First-principles data

perovskite CaFeO3 (Pnma, no. 62) / DFT (PBEsol) / ρ (I ∥ a) at 300 K: 33 μΩ-cm / 300 K resistivity in the b direction: 32 μΩ-cm / ρ_c(300 K): 34 μΩ-cm
LaMn2Si2 (I4/mmm) / DFT (PBEsol) / ρ (I ∥ a) at 300 K: 260 μΩ-cm / ρ_c(300 K): 300 μΩ-cm
B8 AlP / r2SCAN meta-GGA / ρ (I ∥ a) at 300 K: 44 μΩ-cm / ρ_c(300 K): 25 μΩ-cm
hexagonal Mo2Ga2C (P6_3/mmc, no. 194) / r2SCAN meta-GGA / ρ (I ∥ a) at 300 K: 19 μΩ-cm / ρ_c(300 K): 180 μΩ-cm [measured: resistivity = 52.5 μΩ cm (polycrystal, 295 K)]
Mn5Si3-type Ti5Si3 / r2SCAN meta-GGA / ρ (I ∥ a) at 300 K: 63 μΩ-cm / ρ_c(300 K): 30 μΩ-cm [measured: resistivity = 55 μΩ cm (298 K), resistivity = 55 μΩ cm (D8_8, Mn5Si3 type)]
rhombohedral Zr3O (R-3c, no. 167) / r2SCAN meta-GGA / ρ (I ∥ a) at 300 K: 82 μΩ-cm / ρ_c(300 K): 36 μΩ-cm
Hf2Ni (I4/mcm) / r2SCAN meta-GGA / ρ (I ∥ a) at 300 K: 130 μΩ-cm / ρ_c(300 K): 87 μΩ-cm
YPtP (P-6m2) / PBEsol+SOC / ρ (I ∥ a) at 300 K: 32 μΩ-cm / ρ_c(300 K): 28 μΩ-cm
TbCu4Al8 (I4/mmm) / r2SCAN meta-GGA / ρ (I ∥ a) at 300 K: 14 μΩ-cm / ρ_c(300 K): 13 μΩ-cm
La2Ni2GeAs (P-6m2) / r2SCAN meta-GGA / ρ (I ∥ a) at 300 K: 31 μΩ-cm / ρ_c(300 K): 630 μΩ-cm
trigonal Fe3Co4Ge2 (P-3m1, no. 164) / DFT (PBEsol) / ρ (I ∥ a) at 300 K: 7.7 μΩ-cm / ρ_c(300 K): 13 μΩ-cm
BaSc2Sb2O (P4/mmm) / r2SCAN meta-GGA / ρ (I ∥ a) at 300 K: 100 μΩ-cm / ρ_c(300 K): 30 μΩ-cm